DFT-PBEsol run on ZnHg2Te3 in C2, uniaxially strained by -0.5% along [001] finished: volume = 28 Å³ per atom
rigid-ion Morse (force field) run on ordered Sn0.25Si0.75O2 in P3m1 finished: volume = 20 Å³ per atom
DFT-PBE run on NiTi7Si8 in Pm, under biaxial strain of -2.25% in the (001) plane finished: volume = 14 Å³ per atom
DFT-PBEsol run on ordered Hf0.75Ti0.25O2 in P2/m finished: volume = 12 Å³ per atom
GFN1-xTB (tight binding) run on MoSSe in P3m1 (remark: doubtful: it relaxed to a cell whose proportions differ from the given one's by over 8%) finished: volume = 19 Å³ per atom
DFT-PBE run on Hg5Se2Te3 in C2, +1.5% biaxial strain in the (001) plane finished: volume = 35 Å³ per atom
DFT-PBEsol run on PbCdAs2 in P-4m2, under 2 GPa pressure finished: volume = 28 Å³ per atom
DFT-PBE run on B19 IrW in Pmma finished: volume = 15 Å³ per atom [measured: volume 14.78 Å³/atom (diffraction)]
PET-OMat-S (machine-learned potential) run on SnPbCs2I6 in P4/m, under biaxial strain of -1.2% in the (001) plane finished: volume = 49 Å³ per atom
MEAM (force field) run on B2 cobalt monoaluminide in Pm-3m, uniaxially strained by +2.25% along [001] finished: volume = 12 Å³ per atom
DFT-r2SCAN run on InCuGeSe4 in I-4 finished: volume = 26 Å³ per atom
PET-OMat-S (machine-learned potential) run on FeRuTe2Se2 in P2/m finished: volume = 20 Å³ per atom